Benchmark for Co(NH3)6(SeCN)Cl2 (C2/m)

Volume. Calculations give 9.43 Å³/atom with r²SCAN+rVV10. In the lab it is 9.90 Å³/atom (293 K, diffraction).